DFT results

Crystal, Space group, System, Functional, Remark, Result, experiment
rhombohedral Cl12Cs4HfTi, R-3m, -, DFT-PBE, doubtful, hole conductivity effective mass (directional harmonic mean) 2.849 m0, -
ScAlO3, R3c, -, rigid-ion Morse (force field), -, average volume per atom 10.0 A^3/atom, "ScAlO3 (Pnma): volume = 9.30 Å³/atom (293 K, diffraction)"
orthorhombic As4Cd2GaTa, Pmm2, -, rev-vdW-DF2, -, average volume per atom 26.9 A^3/atom, -
greenockite (CdS), -, -, DFT-HSE06, -, computed minimum direct band gap 2.147 eV, band gap = 2.5 eV (298 K)
antiperovskite AlLa3N, -, pressure: 1 GPa, DFT-PBE, -, DOS within ~0.2 eV of EF 0.529 states/eV per atom, -
delta-NW, P-6m2, [1-100] axis strained uniaxially by -0.8%, DFT-PBEsol, -, DOS within ~0.2 eV of EF 0.518 states/eV per atom; mean Fermi velocity ⟨vF⟩ 7.022 10⁵ m/s, -
otavite (CdCO3), R-3c, -1.2% biaxial strain in the (10-10) plane, DFT-PBE, -, lowest optical phonon frequency at Γ (imaginary shown as negative) 91.33 1/cm; average electronic part of the relative permittivity 3.328; orientationally averaged refractive index in the long-wavelength limit 1.824, "unstrained CdCO3 (R-3c): refractive index = 1.605 (at 589 nm, along c, tabulated mineral optical data)"
cubic FeNi6Pt, Fm-3m, "ε = -4.5% along [111], all other strain components zero", DFT-PBEsol, -, magnetic moment per atom 0.86 μB per atom, -
cubic Al2LiRh, Fm-3m, in the LiRhGa2 lattice, DFT-r2SCAN, -, K0 126 GPa, -
orthorhombic AlGaIn2N4, Ama2, -, HSE06@PBE, -, computed energy gap 1.73 eV, -
tetragonal HfO8Si2Zr, I-4, -, HSE06@PBE, -, computed minimum direct band gap 6.610 eV, -
cubic CoMoW2, Fm-3m, [111] axis strained uniaxially by -0.8%, EAM (force field), -, average volume per atom 15.0 A^3/atom, -
Ga5AlAs3Sb3, P3m1, on the lattice of Ga5AlP3Sb3, DFT-PBE, -, average nearest-neighbor distance 2.506 Å; mean distance between the arsenic site and the 4 closest atoms 2.488 Å, -
Gd3YFe4O12, Pm, -, PBE+U, -, largest single-site spin moment (m_max) 6.840 μB, -
rhombohedral AlGa2O6Sc, R-3, -, MACE-MPA-0 (machine-learned potential), without LO-TO splitting, highest-frequency Γ mode without LO–TO splitting 654 1/cm, -
trigonal BiGa2InP2, P3m1, -, DFT (LDA), -, computed energy gap 0.00 eV, -
tetragonal AlLa2O6Sc, I4/m, "biaxial ε∥ = +3%, (001) plane", DFT-PBE, -, computed energy gap 3.76 eV, -
cubic AlCNi3, Pm-3m, -, PET-OMat-S (machine-learned potential), -, average volume per atom 10.6 A^3/atom, -
monoclinic CuTi2W2, Cm, -, MACE-MPA-0 (machine-learned potential), -, lowest optical phonon frequency at Γ (imaginary shown as negative) 99.58 1/cm, -
CdZn2S2Se, P3m1, +2.4% biaxial strain in the (0001) plane, Stillinger-Weber (force field), -, strain energy per atom 10.98 meV/atom; mean biaxial stress (tension positive) 3.279 GPa, -
trigonal TaTiW2, P-3m1, [11-20] axis strained uniaxially by -1%, DFT-PBEsol, -, ⟨ε⊥⟩ 0.345 %, -
CuPt-ordered GaInSb2, -, pressure: 2 GPa, DFT-r2SCAN, -, average volume per atom 30.8 A^3/atom, -
cubic Ga3N4Ti, Pm-3m, -, DFT-PBE, -, average volume per atom 9.9 A^3/atom, -
trigonal Cl3Sn, P-31m, -, vdW-DF-C09, -, average volume per atom 26.6 A^3/atom, -
hexagonal SeZn, -, -, RPBE+U, -, εs 10.0, "SeZn (cubic, F-43m): static permittivity = 9.1 (300 K)"
MoSe2, -, two-dimensional crystal, DFT-r2SCAN, without LO-TO splitting, highest-frequency Γ mode without LO–TO splitting 353 1/cm, -
KBe2BO3F2, R32, at 15 GPa, DFT-r2SCAN, -, hole conductivity effective mass (directional harmonic mean) 2.535 m0, -
orthorhombic ZnSiN2, Pna21, -, revPBE+D3(BJ), -, hole conductivity effective mass (directional harmonic mean) 1.211 m0, -
Mg3CdZn2O6, Cm, +2.4% biaxial strain in the (001) plane, PBEsol+U, doubtful: it includes the strain energy of another functional's geometry, strain energy per atom 10.29 meV/atom, -
cubic AgBr6CsInRb, F-43m, -, DFT-HSE06, -, computed minimum direct band gap 1.163 eV, -
TaNbAs2P2, Cm, +1% uniaxial strain along [001], DFT-PBEsol, -, average volume per atom 16.7 A^3/atom, -
hexagonal AlC2Nb, P63mc, -, DFT-PBEsol, doubtful, average volume per atom 12.8 A^3/atom, -